Formula, Symmetry, Case, experiment, Functional, Result
cubic potassium hexafluorosilicate(110), Fm-3m, 11.5 Å film, -, GGA-PBE, ionization potential 8.1 eV
baddeleyite (zirconia), -, "H(i)[0] center, 24-atom cell, Zr-rich", -, GGA-PBE, formation energy 2.0 eV
w-BN, P63mc, "(11-20) surface, 12.7 Å film", "bulk BN (hexagonal, P63/mmc): band gap 6.0 eV", GGA-PBEsol, calculated band gap 3.9 eV
GaInAsSb, R3m, -, -, DFT-LDA, lattice constant a 4.262 Å; lattice constant c 21.13 Å
Re3N, Amm2, under +3% of biaxial strain in the (11-20) plane, -, DFT-LDA, density of states within about 0.4 eV of the Fermi level 0.474 states/eV per atom
1T-HfS2, P-3m1, "neutral S interstitial, 27-atom cell", "undoped HfS2 (1T layered, P-3m1): band gap 2.0 eV", r2SCAN+rVV10, calculated widest gap near the Fermi level 1.189 eV; calculated gap between filled and empty levels 1.189 eV
FeNi2, I4/mmm, -, -, r²SCAN, density of states within about 0.4 eV of the Fermi level 0.704 states/eV per atom; spin polarisation near the Fermi level -61.96 %; largest spin moment on one atom 2.882 μB
α-gallium(010), -, 15.5 Å film, Ga (Cmce): work function 4 eV, r2SCAN+D3(BJ), work function 4.7 eV
SnGeBi4Se8, Cm, -, -, PET-OMAD-S+D3(BJ) (machine-learned potential), formation energy -0.4 eV/atom
MgIn2Se4 (magnesium indium selenide), R-3m, "Ga(Mg) center, 1 in 4", -, rev-vdW-DF2, substitution energy 2.2 eV
Al3Ru2(001), I4/mmm, 14.3 Å film, -, GGA-PBEsol, work function 3.3 eV
CoFe, P-6m2, "(11-20) surface, 7.5 Å film", -, r²SCAN, work function 4.1 eV